Calculated properties

| formula | symmetry | measured | theory | remark | spin moment at the Cu site [μ_B] |
|---|---|---|---|---|---|
| copper(II) aluminate spinel | - | - | DFT-PBE | - | 0.62 |
| green phase CuSm2BaO5 | - | - | RPBE | 4f moments left out | 0.54 |
| CuSO4·5H2O | P-1 | - | B3LYP | - | 0.80 |
| distorted inverse spinel lithium copper vanadate | - | ordered moment = 0.31 μB (orthorhombically distorted inverse spinel, single crystal, for Cu, elastic neutron diffraction) | DFT-HSE06 | - | 0.75 |
| haydeeite (Cu3MgO6H6Cl2) | - | - | r²SCAN+D3 | - | 0.70 |
| CuSiO3·H2O | R-3 | - | rev-vdW-DF2 | - | 0.60 |
| cesium tetrachlorocuprate(II) (Cs2CuCl4) | Pnma | - | vdW-DF-cx | - | 0.49 |
| T′-neodymium copper oxide | I4/mmm | ordered moment = 0.46 μB (for Cu, 80 K, neutron powder diffraction) | HSEsol | 4f moments left out | 0.64 |